NaC (I41/acd) by r²SCAN → theoretical Eg 3.67 eV
ordered MgGe0.5Si0.5N2 (Pc) by HSE06@PBE → theoretical Eg 4.58 eV
CoSBr (Pmmn), sheet, 4-layer by vdW-DF-cx → theoretical Eg 0.00 eV
YScAlN3 (P3m1) by GGA-PBE → theoretical Eg 0.26 eV
BaSrZnAs2 (P3m1) by GGA-PBEsol → theoretical Eg 0.00 eV
HfO2 (P42/nmc), (100) surface, 19.5 Å film by HSE06@PBE (remark: doubtful: the k-points may have missed a band edge, or a crossing of bands) → theoretical Eg 5.45 eV [lab value: bulk HfO2 (monoclinic, P21/c): band gap = 5.7 eV]
rock salt SrTe by vdW-DF-C09 → theoretical Eg 1.90 eV [lab value: smallest direct gap = 3.6 eV (optical spectroscopy)]
ceria (CeO2) by HSE06 → theoretical Eg 3.58 eV [lab value: band gap = 3.2 eV (cubic)]
CsGaS2-mC16(001), thickness t = 8.3 Å by PBE+D3(BJ) → theoretical Eg 2.58 eV
TiSiC2 (R3m) by GLLB-SC → theoretical Eg 2.32 eV
zinc blende CdO by HSE06 → theoretical Eg 1.00 eV [lab value: CdO (rock-salt, Fm-3m): band gap = 0.8 eV (298 K, indirect)]
MoSSe (P-3m1), sheet, 3 layers by HSE06@PBE → theoretical Eg 1.23 eV [lab value: MoSSe (P3m1): optical gap = 1.68 eV (film, 1 layer, photoluminescence)]
BiSb3Se3Te3 (Cm) by LDA → theoretical Eg 0.00 eV
TiTaO4(110) (I41md), thickness t = 9.5 Å by PW91 → theoretical Eg 0.17 eV
YCd2 (P6/mmm) by GGA-PBE → theoretical Eg 0.00 eV
InP, (001) film, approximately 14 Å thick, with Al on the outermost In sites by GGA-PBE → theoretical Eg 0.00 eV